Computed values

Compound	Space group	Case	measured	Theory	Remark	Average volume per atom [Å³/atom]
beta-Zn2V2O7	C2/m	-3% biaxial strain in the (001) plane	unstrained Zn2V2O7 (C2/m): volume = 12.71 Å³/atom (diffraction)	r²SCAN	-	11.8
Hf5Mo4	P-3m1	-	-	PBEsol	-	18.3
WSSe	P-6m2	-0.5% biaxial strain in the (0001) plane	-	GFN1-xTB (tight binding)	doubtful: it relaxed to a cell whose proportions differ from the given one's by over 8%	17.7
In2PdNi	Pmm2	+0.5% biaxial strain in the (001) plane	-	HSE06	-	16.4